Calculated properties

crystal  symmetry  case  theory  remark  result  measured
AsF<sub>2</sub>OSbSr<sub>2</sub>Ti<sub>2</sub>  I4mm, no. 107  (100) surface, 4.0 Å thick  HISS+SOC  -  theoretical E<sub>g</sub>^dir 0.829 eV  -
Mg<sub>2</sub>Pd<sub>3</sub>Sn<sub>2</sub>  R3m, no. 160  Li replacing Pd (Li<sub>Pd</sub>) (site 2 of 3), sublattice concentration 1/12  optB86b-vdW  -  density of states N(E) averaged over approximately E<sub>F</sub> ± 0.4 eV 0.382 states/eV per atom  -
BiFr<sub>3</sub>  Fm-3m, no. 225  (110) surface, 9.9 Å thick  r²SCAN  doubtful  density of states N(E) averaged over approximately E<sub>F</sub> ± 0.2 eV 0.725 states/eV per atom  -
H<sub>4</sub>MgSr  Cmc2<sub>1</sub>, no. 36  -  PBEsol  -  lattice constant a 3.936 Å; lattice constant b 13.27 Å; unit-cell edge length c 5.534 Å  a = 3.966, b = 13.685, c = 5.575 Å (295 K, neutron powder diffraction, on the paper's own axes)
Nb2WMo  F-43m  (110) surface, 9.0 Å film  r²SCAN  -  surface energy γ 2.72 J m⁻²  -
B<sub>6</sub>Lu<sub>2</sub>Mg  P6/mmm, no. 191  -  PET-MAD-S 1.6 (machine-learned potential)  -  bulk modulus B<sub>0</sub> 140 GPa  -
TiMo6Co  C2/m  neutral Mo vacancy (next to 3 Co, 10 Mo and 1 Ti), 24-atom cell, from the pure elements  r²SCAN  -  formation energy 2.74 eV  -
AlGaSe<sub>4</sub>Sr  P4/nbm, no. 125  (101) surface, 4.8 Å thick  HSE12  -  theoretical band-gap energy 3.58 eV  -
CdSn<sub>2</sub>Te<sub>3</sub>  I4/mmm, no. 139  (100) surface, 8.8 Å thick  PBEsol  -  electron affinity χ 4.35 eV  -
Ge<sub>2</sub>Ni<sub>2</sub>PtRh  P4mm, no. 99  Al replacing Ge (Al<sub>Ge</sub>) (next to 4 Ni, 4 Pt and 1 Rh), 25% Al substitution  r²SCAN  -  lattice constant a 3.567 Å; unit-cell edge length c 6.215 Å; average distance from the dopant site to its 9 nearest neighbors 2.487 Å; change in average atomic volume -0.543 %  -
Al<sub>2</sub>Bi<sub>2</sub>O<sub>7</sub>Sr  R32, no. 155  Si replacing Bi (Si<sub>Bi</sub>), sublattice concentration 1/8  SevenNet-0 (machine-learned potential)  -  ΔE<sub>sub</sub> -3.17 eV  -
delafossite CuGaO<sub>2</sub>  R-3m, no. 166  Re replacing Ga (Re<sub>Ga</sub>), 7.69% Re substitution  r²SCAN  doubtful: the moment doesn't fit the electron count, so bands are partly filled on this k-mesh  theoretical largest spacing between adjacent energy levels near the Fermi level 1.055 eV; theoretical E<sub>LUMO</sub> − E<sub>HOMO</sub> 0.000 eV  undoped CuGaO2 (R-3m): band gap 2.55 eV (powder, optical absorption)